EuGe2-type CaSi2 [P-3m1] by DFT-PBEsol -> phonon-limited in-plane resistivity ρab at 300 K 18.45 μΩ-cm, c-axis electron-phonon resistivity at 300 K 32.35 μΩ-cm, λ 0.221, 300 K electron mean free path 16.21 nm; vs experimental value: CaSi2 (6-layer polytype, R-3m): resistivity 56 μΩ cm (single crystal, 295 K), resistivity 63 μΩ cm (single crystal, 295 K)
LaAl4 [I4/mmm], on the lattice of SrAl4 by DFT-PBEsol -> phonon-limited in-plane resistivity ρab at 300 K 28.30 μΩ-cm, c-axis electron-phonon resistivity at 300 K 21.89 μΩ-cm, λ 0.535, 300 K electron mean free path 5.894 nm